DFT results

* nickeline (NiAs), initial symmetry P63/mmc: DFT (PBE) formation energy -0.29 eV atom⁻¹; vs expt.: formation enthalpy -72 kJ/mol (hexagonal, 298 K)
* tetragonal Fe<sub>2</sub>RuPd (P4/mmm): DFT (PBEsol) (remark: not the ground state; doubtful: it includes the strain energy of another functional's geometry) formation energy 0.10 eV atom⁻¹
* hexagonal Nb<sub>5</sub>MoN<sub>6</sub> (P-6m2): DFT (PBE) (remark: doubtful: it includes the strain energy of another functional's geometry) formation energy -1.01 eV atom⁻¹
* hexagonal NiHI (P6<sub>3</sub>/mmc): SevenNet-0 (machine-learned potential) (remark: doubtful: it relaxed to a cell whose proportions differ from the given one's by over 8%) formation energy 0.01 eV atom⁻¹
* rhombohedral PbSi<sub>3</sub>C<sub>2</sub>Ge<sub>2</sub> (R3m): PET-OMat-S (machine-learned potential) (remark: doubtful: it includes the strain energy of another functional's geometry) formation energy 0.23 eV atom⁻¹
* GaN, starting from the wurtzite structure: PBEsol+D3(BJ) (remark: doubtful: it includes the strain energy of another functional's geometry) formation energy -0.59 eV atom⁻¹; vs expt.: formation enthalpy -100 kJ/mol, or -0.54 eV/atom
* tetragonal Ba<sub>2</sub>Cu<sub>3</sub>As<sub>2</sub>O<sub>2</sub> (I4/mmm): DFT (PBE) (remark: doubtful: it includes the strain energy of another functional's geometry) formation energy -1.04 eV atom⁻¹
* trigonal HgCd<sub>5</sub>Se<sub>2</sub>Te<sub>4</sub> (P3m1): r2SCAN meta-GGA (remark: doubtful: it includes the strain energy of another functional's geometry) formation energy -0.54 eV atom⁻¹
* rhombohedral MgSnP<sub>2</sub> (R3m): DFT-LDA formation energy -0.19 eV atom⁻¹
* monoclinic Na<sub>2</sub>LiCr<sub>6</sub>O<sub>13</sub> (C2/m): PBE+U formation energy -1.98 eV atom⁻¹
* RbSrLaTeO6 (F-43m): SCAN (remark: doubtful: it includes the strain energy of another functional's geometry) formation energy -2.49 eV atom⁻¹
* rhombohedral WSTe (R3m): r²SCAN+rVV10 formation energy -0.45 eV atom⁻¹
* ScSb3Te6, sheet: DFT (PBEsol) formation energy -0.36 eV atom⁻¹
* trigonal Re<sub>2</sub>SSe<sub>3</sub> (P3m1): PBE+D3(BJ) formation energy -0.18 eV atom⁻¹
* Hf2TiMoSi4 (Pmmm): DFT-LDA (remark: doubtful: it includes the strain energy of another functional's geometry) formation energy -0.42 eV atom⁻¹
* tetragonal K<sub>6</sub>O<sub>2</sub>BrI (P4/mmm): PBE+D3(BJ) formation energy -1.46 eV atom⁻¹
* rhombohedral Be<sub>3</sub>CdS<sub>3</sub>Se (R3m): PBE+D3 formation energy -0.81 eV atom⁻¹
* hexagonal Sb<sub>2</sub>AlP<sub>3</sub> (P-6m2): DFT (PBEsol) formation energy 0.15 eV atom⁻¹
* Zn2BiBr (R-3m): r2SCAN meta-GGA formation energy -0.12 eV atom⁻¹
* monoclinic Ni<sub>4</sub>SiGe<sub>3</sub> (Cm): DFT (PBE) formation energy -0.27 eV atom⁻¹
* InGaO3 (R3c): DFT (PBE) formation energy -1.66 eV atom⁻¹
* orthorhombic CsAu<sub>2</sub>I<sub>3</sub> (Cmcm): DFT (PBE) formation energy -0.61 eV atom⁻¹
* rhombohedral RuMoN<sub>2</sub> (R-3m): r2SCAN meta-GGA (remark: doubtful: it includes the strain energy of another functional's geometry) formation energy 0.24 eV atom⁻¹
* trigonal AuSbS<sub>2</sub> (P3m1): MS2 (remark: doubtful: it includes the strain energy of another functional's geometry) formation energy 0.18 eV atom⁻¹